rhombohedral Al3In2P2As3 (R3m, No. 160), -1% isotropic strain within the (11-20) plane; RPBE; volume 25.2 Å³/atom
tetragonal Cd2SiGeAs4 (I-4, No. 82); WC; volume 24.8 Å³/atom
ScTiC2 (R-3m), -1% uniaxial strain along [0001]; DFT (PBEsol); volume 11.0 Å³/atom
cubic ordered Mg0.75Zn0.25S (Pm-3m, No. 221); PBE+D3(BJ); volume 16.8 Å³/atom
monoclinic AlMg (P2/m, No. 10), uniaxially strained by -0.5% along [001]; DFT (PBEsol); volume 19.2 Å³/atom
Nb2Mo2CN3 (P2/m), -2% uniaxial strain along [010]; SevenNet-0 (machine-learned potential); volume 10.7 Å³/atom
cubic iron (Fm-3m, No. 225); PET-OMat-S (machine-learned potential); volume 10.3 Å³/atom; vs experiment: volume = 11.58 Å³/atom (diffraction)
monoclinic CdZn3S2SeTe (Cm, No. 8), +1.5% isotropic strain within the (001) plane; Stillinger-Weber (force field); volume 24.4 Å³/atom
Cs3CoBr5 (I4/mcm); DFT (PBEsol); volume 37.5 Å³/atom; vs experiment: volume = 37.39 Å³/atom (diffraction)
cubic NiPdSi (F-43m, No. 216); DFT (r2SCAN); volume 14.3 Å³/atom
GeTeO4 (Cmmm); DFT (PBEsol); volume 11.8 Å³/atom
trigonal MgPb2Se2Te (P-3m1, No. 164); DFT (PBE); volume 28.5 Å³/atom